DFT results

Task: estimate the PBEsol result for AlB2-type BaGa2.
Answer: density 5.471 g/cm³, mean distance to the nearest neighbour 2.877 Å, lattice constant a 4.377 Å, lattice constant c 5.064 Å and mean distance from the Ba site to its 12 nearest neighbours 3.577 Å
In the lab, it shows a = 4.432, c = 5.082 Å (Guinier powder XRD).